DFT results

When BiPd2Te [P-6m2] is calculated with MACE-MPA-0 (machine-learned potential), the volume is 23 Å³/atom.

We ran PBEsol on Li3AsO4 [P-43n] (+1.5% (001) biaxial strain) and found that its volume is 10 Å³/atom.

We ran PBEsol on CdLi2SiTe4 [I-42m] and found that its volume is 30 Å³/atom.

We ran PBEsol on Hg3Cd2Se5 [R-3m] and found that its volume is 23 Å³/atom.

When β-Cr2N [P-31m] (uniaxially strained by -0.8% along [0001]) is calculated with PBEsol, the volume is 9 Å³/atom. As measured, unstrained Cr2N (P-31m) has a volume of 9.97 Å³/atom (diffraction).

When Pt3Co2 [R-3m] is calculated with PBEsol, the volume is 13 Å³/atom.

We ran PBEsol+D3(BJ) on Mg3PN3 [P63/mmc] (at 4.5 GPa) and found that its volume is 12 Å³/atom.

We ran PET-OMat-S (machine-learned potential) on FeTi5 [Cmmm] and found that its volume is 16 Å³/atom.

When NbPt2Se5Te [P3m1] is calculated with rVV10, the volume is 23 Å³/atom.

We ran MACE-MPA-0 (machine-learned potential) on Li2CP2 [I4/mmm] (remark: doubtful: it relaxed to a cell whose proportions differ from the given one's by over 8%) and found that its volume is 23 Å³/atom.

When B2 NiTi [Pm-3m] is calculated with CHGNet 0.3.0 (machine-learned potential), the volume is 14 Å³/atom. As measured, NiTi (P21/m) has a volume of 13.73 Å³/atom (diffraction).

We ran r2SCAN on K3SbO4 [Imm2] and found that its volume is 23 Å³/atom.

We ran TM on L12 ScIr3 [Pm-3m] and found that its volume is 15 Å³/atom.

When BeMg2Te2Se [Cm] is calculated with r2SCAN, the volume is 28 Å³/atom.

We ran PBEsol on Sn2Si2SbPAs2 [C2] and found that its volume is 24 Å³/atom.

We ran vdW-DF2 on AgHf [P4/nmm] and found that its volume is 21 Å³/atom.